rigid-ion Morse (force field) run on TiSiO4 (space group C2, #5), (100) biaxial strain, ε_∥ = +1.5%, ε_⊥ = 0 finished: energy relative to the unstrained structure = 1.323 meV atom⁻¹, mean in-plane stress σ_∥ (positive = tensile) = 0.923 GPa
HSE06@PBE run on defect chalcopyrite HgGa2Se4, -2% equibiaxial strain in (110) finished: calculated band gap E_g = 1.71 eV; vs lab value: unstrained HgGa2Se4 (I-4): band gap 1.8 eV (powder, 295 K, diffuse reflectance)
GLLB-SC run on willemite-II Si3N4 (space group I-43d) finished: calculated direct band gap = 7.063 eV; vs lab value: Si3N4 (cubic spinel, Fd-3m): band gap 4.8 eV (powder, soft X-ray absorption and emission spectroscopy)
r2SCAN meta-GGA run on ordered Hf0.5Ti0.5N (space group Pmmn, #59), -3% equibiaxial strain in (001) finished: calculated band gap E_g = 0.00 eV